CuSbSnS4 (space group Imma), neutral S interstitial, 28-atom cell | hybrid DFT (HSE06) | N(E) within ~0.4 eV of E$_F$ 0.052 states/eV per atom
NbZr$_3$C$_2$N$_2$ (space group R$\bar{3}$m), substitutional W impurity at the Nb site, 1 of 4 replaced | r2SCAN-L | N(E) within ~0.4 eV of E$_F$ 0.314 states/eV per atom
Ag$_2$GeSSe$_2$ (space group Cmc2$_1$), (010) surface, slab thickness = 7.1 Å | r2SCAN+rVV10 | electron affinity 4.32 eV
Hg$_6$SSe$_2$Te$_3$ (space group P1) | TPSSh (remark: doubtful) | calculated largest E$_g$ near the Fermi energy 0.272 eV | calculated energy gap between occupied and unoccupied states 0.272 eV
AlCl₃ (space group R3̄, No. 148), two-dimensional crystal, 2L | r2SCAN+rVV10 (remark: doubtful) | hole conductivity effective mass (directional harmonic mean) 1.982 mₑ
HfZr3NbN5 (space group R3m), neutral B interstitial, 30-atom cell | DFT (r2SCAN) | max. displacement of host atoms 1.450 Å
SnHgPb$_2$Te$_2$Se$_2$ (space group P2/m) | DFT (PBEsol) | cell volume per atom 28.9 Å³/atom
WBa$_2$O$_5$ (space group Pnma) | B1WC | calculated largest E$_g$ near the Fermi energy 4.195 eV | calculated energy gap between occupied and unoccupied states 4.195 eV [experiment: band gap 3.9 eV (powder, UV-vis diffuse reflectance)]
LaY2RhPd2Sn3 (space group Amm2), (010) surface, 12.9 Å film | HSE03 | work function 3.25 eV
Ga$_2$Pt$_5$Y (space group Fmmm) | DFT (r2SCAN) | lattice constant a 5.817 Å | lattice parameter b 5.815 Å | lattice parameter c 15.13 Å | crystallographic density D$_x$ 15.62 g/cm3 | mean nearest-neighbor separation 2.672 Å | average distance from Ga to its 12 nearest neighbors 2.722 Å
Sc2ZnN (space group Cmcm), (110) surface, 9.3 Å film | GAM (remark: doubtful: it includes the strain energy of another functional's geometry) | surface energy per unit area 1.74 J/m^2
GaScO$_3$ (space group C2/c) | DFT (PBEsol) | cell volume per atom 11.7 Å³/atom
CaWO4 (space group C2/c), Nb substituting for W, 1 in 4 | hybrid DFT (HSE06) | calculated largest E$_g$ near the Fermi energy 4.549 eV | calculated energy gap between occupied and unoccupied states 0.457 eV | total magnetic moment per cell 1 Bohr magnetons | maximum spin magnetic moment on a single atom 0.328 Bohr magnetons
HfCo4As2 (space group P42/mnm), Si substituting for As, 1 in 8 | DFT (PBEsol) | N(E) within ~0.4 eV of E$_F$ 1.061 states/eV per atom | spin polarisation near the Fermi level -16.92 % | total magnetic moment per cell 8.525 Bohr magnetons | maximum spin magnetic moment on a single atom 0.591 Bohr magnetons
Ba6CaMg, (100) film, about 10 Å thick ({110} on the underlying tetragonal axes), with Li for the outermost Ca | DFT (PBEsol) | mean nearest-neighbor separation 3.821 Å | geometric thickness (center to center of the outermost atoms) 6.523 Å | distance from a substituted site to the nearest host atom in the film 3.665 Å
MoVTa$_8$ (space group Cm) | MACE-MPA-0 (machine-learned potential) | isotropic shear modulus μ (Hill approximation) 47.27 GPa | E$_{Hill}$ 131.8 GPa | highest phonon frequency at q = 0 for the cell used in the calculation 175.5 cm^-1 | energy of mixing ΔE$_{mix}$ (reference states: V$_9$Mo and Ta$_9$Mo, both in space group C2/m) 14.35 meV atom⁻¹ | VRH Poisson's ratio 0.394 | aggregate compressional wave velocity V$_P$ 4.221 km/s
A15 IrNb$_3$ | MN12-SX | N(E) within ~0.4 eV of E$_F$ 0.413 states/eV per atom
Nb6Mn5Ru (space group Immm), (001) surface, 12.9 Å film | hybrid DFT (HSE06) | N(E) within ~0.2 eV of E$_F$ 0.398 states/eV per atom
CoScP (space group Pnma), (010) surface, slab thickness = 5.6 Å | DFT (PBEsol) | surface energy per unit area 2.29 J/m^2
Ba3CrN3 (space group P63/m) | hybrid DFT (HSE06) | calculated energy band gap 0.00 eV
In8As7Sb (space group P-4m2), neutral As vacancy (site 1 of 3), 32-atom cell, from the pure elements | DFT (r2SCAN) | formation energy E$_f$ 3.05 eV
SnPt$_7$ (space group Fm$\bar{3}$m), substitutional Ir impurity at the Pt site (next to 12 Pt), 1 of 28 replaced | hybrid DFT (HSE06) | substitutional energy 0.44 eV
Zr3Co2In3 (space group P31m), neutral In-on-Co antisite, 24-atom cell, from the pure elements | hybrid DFT (HSE06) (remark: doubtful: it includes the strain energy of another functional's geometry) | formation energy E$_f$ 0.31 eV
rock-salt GaN, (110) surface, slab thickness = 10.5 Å | WC (remark: doubtful: it includes the strain energy of another functional's geometry) | surface energy per unit area 1.93 J/m^2